With DFT (PBEsol), we obtain for VInSbF6 (P3) (remark: without LO-TO splitting) an ω_max(Γ) of 417 cm-1.
Calculations on HfCo2Cu (P4/mmm) with DFT (PBEsol) (remark: without LO-TO splitting) yield an ω_max(Γ) of 253 cm-1.
Measurements on BaTiO3 (tetragonal perovskite, P4mm) find a highest zone-centre phonon of 520 cm⁻¹ (powder, 300 K, Raman spectroscopy). Calculations on BaTiO3 (R-3) with r2SCAN meta-GGA (remark: without LO-TO splitting) yield an ω_max(Γ) of 692 cm-1.
With r2SCAN meta-GGA, we obtain for TiCu2Al2 (I4/mmm) (remark: without LO-TO splitting) an ω_max(Γ) of 348 cm-1.
Calculations on rhombohedral Ba2BiSbO6 (biaxially strained by -1% in the (0001) plane) with DFT (PBEsol) (remark: without LO-TO splitting) yield an ω_max(Γ) of 669 cm-1.
Calculations on AgMnO2 (C2/m) (biaxially strained by +1% in the (100) plane) with HSE06 hybrid DFT (remark: not the ground state; without LO-TO splitting) yield an ω_max(Γ) of 664 cm-1.
Experiment gives SrCuO2 (Cmcm) a highest zone-centre phonon of 580 cm⁻¹ (single crystal, polarized far-infrared reflectivity fit). Calculations on infinite-layer SrCuO2 (P4/mmm) with HSE06 hybrid DFT (remark: without LO-TO splitting) yield an ω_max(Γ) of 511 cm-1.
With DFT (PBEsol), we obtain for BaCaSbF (P4/nmm) (remark: without LO-TO splitting) an ω_max(Γ) of 233 cm-1.
Calculations on Hf2Ge (I4/mcm) (+4.5% shear, axes [001] and [110]) with PET-OMAD-S (machine-learned potential) (remark: without LO-TO splitting) yield an ω_max(Γ) of 233 cm-1.
In experiments on HgSe (F-43m), the highest zone-centre phonon is 133 cm⁻¹ (90 K, Raman scattering). With DFT (PBEsol), we obtain for HgSe (R3m) (remark: without LO-TO splitting) an ω_max(Γ) of 176 cm-1.
Calculations on MgHg2S3 (Cc) with r2SCAN meta-GGA (remark: without LO-TO splitting) yield an ω_max(Γ) of 348 cm-1.
Calculations on Cr3MnAl2 (P4mm) with DFT (PBEsol) (remark: without LO-TO splitting) yield an ω_max(Γ) of 422 cm-1.
With HSE12s, we obtain for Cr3N (P6322) (-4.5% (0001) biaxial strain, out-of-plane dimension fixed) (remark: without LO-TO splitting) an ω_max(Γ) of 791 cm-1.
Calculations on Nb2VAu2 (I4/mmm) with DFT (PBEsol) (remark: without LO-TO splitting) yield an ω_max(Γ) of 274 cm-1.
Calculations on PtAg3 (C2/m) with HISS (remark: without LO-TO splitting) yield an ω_max(Γ) of 176 cm-1.
Calculations on K6Cd3O (C2/m) with MACE-MPA-0 (machine-learned potential) (remark: without LO-TO splitting) yield an ω_max(Γ) of 240 cm-1.